Calculated properties

HSE06 gives monoclinic La2NiPtO6 (C2/m, No. 12) (↑↑ spin arrangement) a calculated energy band gap of 3.4 eV.
mBEEF predicts that tetragonal Ti3Ni2Zn (P4/mmm, No. 123) has a calculated energy band gap of 0.0 eV.
WC predicts that MgCd3S2Se2 (Fmm2) has a calculated energy band gap of 1.1 eV.
HSE06 gives monoclinic Ta4Pd3Au (Pm, No. 6) (+1% equibiaxial strain in (100), other strain components zero) a calculated energy band gap of 0.0 eV.
As measured, Rh (Fm-3m) has a band gap of 0 eV (a metal, no gap). TASK gives rhombohedral Rh (R-3m, No. 166) a calculated energy band gap of 0.0 eV.
WC predicts that orthorhombic LaZr2Pb (Cmcm, No. 63) has a calculated energy band gap of 0.0 eV.
HSE06 gives rhombohedral Ga4Al3Sb4As3 (R3m, No. 160) a calculated energy band gap of 0.4 eV.
PBEsol predicts that monoclinic Mg2HgZnSe3S (Cm, No. 8) (1.5 GPa) has a calculated energy band gap of 1.3 eV.